| Crystal | Symmetry | Case | Method | Remark | Highest-frequency Γ mode without LO–TO splitting [cm-1] | experimental value |
|---|---|---|---|---|---|---|
| B1 LaSe | - | under an applied pressure of 1.5 GPa | DFT (PBE) | without LO-TO splitting | 184 | - |
| PtIn2 | Fm-3m | - | DFT (PBEsol) | without LO-TO splitting | 145 | - |
| rhombohedral Zr$_3$Ge$_3$N$_8$ | R3 | - | PET-OMat-S (machine-learned potential) | without LO-TO splitting | 793 | - |
| nitratine (NaNO$_3$) | - | under an applied pressure of 3 GPa | DFT (PBE) | without LO-TO splitting | 1394 | NaNO3 (R-3c): highest zone-centre phonon 1384 cm⁻¹ (powder, film, micro-Raman) |
| tetragonal AgGaO$_2$ (silver gallium oxide) | I$\bar{4}$2d | - | MACE-MPA-0 (machine-learned potential) | without LO-TO splitting | 670 | AgGaO2 (3-layer polytype, R-3m): highest zone-centre phonon 674 cm⁻¹ (powder, Raman) |
| tetragonal PbBr$_2$ (lead bromide) | P4$_2$/mnm | - | DFT (PBE) | without LO-TO splitting | 141 | - |
| FePb2 | P42/mnm | - | DFT (PBEsol) | without LO-TO splitting | 248 | - |
| CaHgCl$_4$ (calcium mercury chloride) | - | two-dimensional (2D) nanosheet | MACE-MPA-0 (machine-learned potential) | without LO-TO splitting | 244 | - |